We ran r²SCAN+D3(BJ)-ATM+SOC on GaAl2Sb3 (P3m1) (+2.4% equibiaxial strain in (10-10), other strain components zero) and found that its calculated bandgap energy is 0.49 eV.
When HfZrMo4N6 (R3) is calculated with PBE, the calculated bandgap energy is 0.00 eV.
We ran LDA on AlTaO4 (Pbcn) (+1% equibiaxial strain in (001), other strain components zero) and found that its calculated bandgap energy is 3.07 eV.
We ran GW (G0W0@PBE) on CuAu-ordered GaAlN2 (P-4m2) and found that its calculated bandgap energy is 4.32 eV.
We ran PBE0 on InGaAlN3 (P3m1) and found that its calculated bandgap energy is 2.67 eV.
When In2Ga2P3As (R3m) (uniaxial strain ∥ [0001]: -3%) is calculated with PBEsol, the calculated bandgap energy is 0.24 eV.
When MgZnO2 (Pmmn) ((010) plane strained biaxially by -2%) is calculated with GLLB-SC, the calculated bandgap energy is 4.88 eV. Experimentally, Mg0.5Zn0.5O (alloy) has a band gap of 4.5 eV (film).
We ran LDA on zinc-blende CdSe (F-43m) (on the lattice of HgSe) and found that its calculated bandgap energy is 0.22 eV. In the lab, unstrained CdSe (zincblende, F-43m) shows a band gap of 1.7 eV (300 K).
We ran RPBE on Al2O3 (R-3) and found that its calculated bandgap energy is 6.07 eV. Experimentally, Al2O3 (α, R-3c) has a band gap of 8.7 eV (single crystal).
We ran PBEsol on MgGeSi2O7 (C2) and found that its calculated bandgap energy is 3.69 eV.
When Ti2NiSi (I-4m2) is calculated with PBE, the calculated bandgap energy is 0.00 eV.
We ran r2SCAN on Pd3Pb2Se2 (R-3m) and found that its calculated bandgap energy is 0.00 eV.
When WMoS2Se2 (Pm) ((001) plane strained biaxially by -1.5%) is calculated with GFN1-xTB (tight binding) (remark: doubtful: it relaxed to a cell whose proportions differ from the given one's by over 8%), the calculated bandgap energy is 1.33 eV. When WMoS2Se2 (alloy, P63/mmc) is measured, the optical gap is 1.74 eV (nanostructure, UV-Vis absorbance).
We ran HSE06@PBE on B1 BaSe ((001) plane strained biaxially by +1.5%) and found that its calculated bandgap energy is 2.73 eV. In the lab, unstrained BaSe (Fm-3m) shows a band gap of 3.7 eV.
We ran revPBE on Ba2ScTaO6 (P4/mmm) and found that its calculated bandgap energy is 1.21 eV. In experiments on Ba2ScTaO6 (Fm-3m), the band gap is 4.66 eV (powder, diffuse reflectance).
When Ba2LaSbO6 (R-3) is calculated with HSE06@PBE, the calculated bandgap energy is 5.93 eV.